Computed values

When AlGaAs2 (space group P3m1) is calculated with LDA, the hole conductivity effective mass (directional harmonic mean) is 0.163 m_e.
We ran PBEsol on rhombohedral Mg2STe (space group R3m) and found that its elastic tensor component C33 is 75.81 GPa, its elastic tensor component C44 is 11.43 GPa, its Poisson's ratio ν_H in the Hill approximation is 0.353, its longitudinal wave velocity of the polycrystalline aggregate is 4.490 km/s, its polycrystalline transverse sound velocity is 2.141 km/s and its Debye temperature derived from elastic moduli is 237.4 K.
When cubic BaTiO3 (space group Pm-3m) (at the lattice parameters of SrTiO3) is calculated with PBE (remark: without LO-TO splitting), the highest phonon wavenumber at q = 0 (without LO–TO splitting) is 497 cm-1. As measured, unstrained BaTiO3 (tetragonal perovskite, P4mm) has a highest zone-centre phonon of 520 cm⁻¹ (powder, 300 K, Raman spectroscopy).
When infinite-layer SrFeO2 (space group P4/mmm) (antiferromagnetic order between adjacent (001) planes) is calculated with PBE, the density of electronic states g(E) within roughly 0.4 eV on either side of the Fermi level is 0.493 states/eV per atom, the maximum spin magnetic moment on a single atom is 2.927 μ_B and the ΔE relative to the FM-initialized calculation is 87.23 meV per Fe atom. Measurements on SrFeO2 (P4/mmm) find an ordered moment of 3.6 μB (for Fe, 10 K, neutron powder diffraction).
We ran PBE+D3(BJ) on hexagonal InGaS2 (space group P-6m2) and found that its formation energy is -0.6 eV/atom.
When half-Heusler LiMgP (space group F-43m) (+0.5% uniaxial strain along [110]) is calculated with r2SCAN, the strain-induced change in total energy is 0.152 meV per atom and the uniaxial normal stress (compression negative) is 0.554 GPa.
When bcc In (pressure: 1 GPa) is calculated with PET-OMAD-S (machine-learned potential), the H − H(Pm-3m) is -113.0 meV per atom.
When wurtzite HgTe (space group P63mc) (on the lattice of CdTe) is calculated with PET-MAD-S 1.6+D3(BJ) (machine-learned potential), the elastic tensor component C44 is 10.17 GPa, the Poisson's ratio ν_H in the Hill approximation is 0.367, the longitudinal wave velocity of the polycrystalline aggregate is 2.799 km/s, the polycrystalline transverse sound velocity is 1.282 km/s and the Debye temperature derived from elastic moduli is 132.0 K. Experiment gives unstrained HgTe (F-43m) a Poisson's ratio of 0.35 (290 K, Hill average from single-crystal stiffnesses) and a longitudinal speed of sound of 2.76 km/s (298 K). Experiment gives unstrained HgTe (cubic, F-43m) a Debye temperature of 143 K.
When K4CdP2 (space group R-3m) (-0.8% uniaxial strain along [11-20]) is calculated with PBEsol (remark: doubtful), the mean clamped-ion dielectric constant is 4.976 and the directionally averaged long-wavelength refractive index is 2.231.
We ran HSE06@PBE on a freestanding sheet of GeSb2Te4 (uniaxial strain of +1% parallel to the shortest primitive vector) and found that its calculated band gap is 1.1 eV.
When tetragonal Na6O2BrI (space group P4/mmm) is calculated with rSCAN, the calculated band gap is 2.4 eV.
When 2H-PbI2 (+1.5% biaxial strain parallel to (0001)) is calculated with rev-vdW-DF2, the cell volume per atom is 43 Å³/atom. When unstrained PbI2 (P-3m1) is measured, the volume is 41.79 Å³/atom (diffraction).
When hcp Pd (space group P63/mmc) is calculated with MEAM (force field), the bulk modulus K is 195 GPa. Experimentally, Pd (Fm-3m) has a bulk modulus of 176 GPa (cast).
We ran HSE06 on a freestanding sheet of TiBr3 (at the lattice parameters of TiCl3) and found that its calculated band gap is 2.2 eV.
When orthorhombic W2MoO9 (space group Cmmm) (+1% biaxial strain parallel to (010)) is calculated with PBE, the unit-cell parameter a is 7.520 Å, the length of lattice vector b is 12.83 Å, the c-axis length is 3.861 Å, the crystallographic density D_x is 5.418 g/cm3, the mean nearest-neighbor separation is 1.920 Å and the shortest W–neighbor distance in the first coordination shell is 1.914 Å.
When monoclinic MnFeAlAs (space group P2_1) (ε_[100] = +2%, uniaxial) is calculated with PBE, the net magnetization is 0.8 μB per atom.
When Ga4PAs2Sb (space group Cm) is calculated with PBEsol, the cell volume per atom is 23 Å³/atom.
When hexagonal CoAg (space group P-6m2) (-2% biaxial strain parallel to (11-20)) is calculated with EAM (force field), the cell volume per atom is 14 Å³/atom.
When hexagonal NbSn3Se8 (space group P-6m2) (ε_[11-20] = -2.4%, uniaxial) is calculated with PBE+D3(BJ), the density of electronic states g(E) within roughly 0.4 eV on either side of the Fermi level is 0.507 states/eV per atom, the strain-induced change in total energy is 3.976 meV per atom and the uniaxial normal stress (compression negative) is -2.278 GPa.
We ran TPSS on rhombohedral NbTiAl10 (space group R-3) and found that its density of electronic states g(E) within roughly 0.4 eV on either side of the Fermi level is 0.469 states/eV per atom.
We ran PBEsol on tetragonal HfZrC2 (space group P4/mmm) (ε_[001] = -2.4%, uniaxial) (remark: without LO-TO splitting) and found that its highest phonon wavenumber at q = 0 (without LO–TO splitting) is 608 cm-1.
We ran TPSS on AlBP2 (space group P-3m1) and found that its calculated band gap is 0.0 eV.
When orthorhombic KScHf2O6 (space group Amm2) (pressure: 5 GPa) is calculated with PBE, the cell volume per atom is 14 Å³/atom.
When rhombohedral Li4CuF5 (space group R-3m) is calculated with PBE, the calculated band gap is 0.8 eV.
When BaMnSb2 (space group I4/mmm) (+1.8% shear strain between [110] and [001]) is calculated with PBE (remark: not the ground state), the net magnetization is 1.0 μB per atom.
We ran r2SCAN on layered perovskite Na2La2Ti3O10 (pressure: 4 GPa) and found that its m_e* is 0.62 m_e.
When tetragonal La2CuVO6 (space group P4/mmm) is calculated with PET-OMat-S (machine-learned potential) (remark: without LO-TO splitting), the highest phonon wavenumber at q = 0 (without LO–TO splitting) is 622 cm-1.
We ran LDA on Mg2SbBr (space group R3m) (remark: without LO-TO splitting) and found that its highest phonon wavenumber at q = 0 (without LO–TO splitting) is 296 cm-1.
When W3MoS4Se4 (space group P3m1) is calculated with PBE+D3(BJ), the unit-cell parameter a is 3.213 Å, the c-axis length is 24.92 Å, the crystallographic density D_x is 8.133 g/cm3, the mean nearest-neighbor separation is 2.460 Å, the shortest W–neighbor distance in the first coordination shell is 2.412 Å and the maximum first-shell bond length around tungsten is 2.531 Å.
We ran PBE on orthorhombic Fe2AlB2 (space group Cmmm) and found that its cell volume per atom is 9 Å³/atom. In experiments on it, the volume is 9.28 Å³/atom (diffraction).
We ran PBE on PbTe (space group Fm-3m) (on the lattice of SnTe) and found that its calculated band gap is 0.5 eV. When unstrained PbTe (rock-salt, Fm-3m) is measured, the band gap is 0.3 eV.
When osbornite (TiN) (ε_[111] = -0.75%, uniaxial) is calculated with GFN1-xTB (tight binding), the cell volume per atom is 9 Å³/atom. When unstrained TiN (Fm-3m) is measured, the volume is 9.49 Å³/atom (diffraction).